We ran HSE06 hybrid DFT on a neutral missing Ca atom (v(Ca)) (site 5 of 5) in Ca5 Mn1 P4 (space group Cm) (30-atom cell) (remark: not the ground state) and found that its computed max. energy gap near EF is 0.984 eV, its computed HOMO-LUMO gap is 0.000 eV, its net spin magnetisation per cell is 13 μB and its largest atomic spin magnetic moment is 4.355 μB.
When Fe at the Ge position (Fe(Ge)) in CaIrO3-type magnesium metagermanate (25% Fe) is calculated with LC-ωPBE (remark: doubtful: the run may have ended in a false, metastable or unconverged electronic or spin state), the computed max. energy gap near EF is 8.685 eV, the computed HOMO-LUMO gap is 8.685 eV, the net spin magnetisation per cell is 2 μB and the largest atomic spin magnetic moment is 1.804 μB. As measured, undoped MgGeO3 (Pbca) has an optical gap of 5.68 eV (polycrystal, 295 K, diffuse reflectance).
When Te at the Se position (Te(Se)) (4-fold site) in Hg1 Se3 Sn2 (space group C2/c) (1 in 12) is calculated with HSE06 hybrid DFT, the computed max. energy gap near EF is 0.752 eV and the computed HOMO-LUMO gap is 0.752 eV.
We ran DD-RSH-CAM on N at the O position (N(O)) (site 5 of 5) in Mg1 O5 Ti1 Zr1 (space group Cmc2₁) (10% N) and found that its computed max. energy gap near EF is 3.510 eV, its computed HOMO-LUMO gap is 3.510 eV, its net spin magnetisation per cell is 1 μB and its largest atomic spin magnetic moment is 0.622 μB.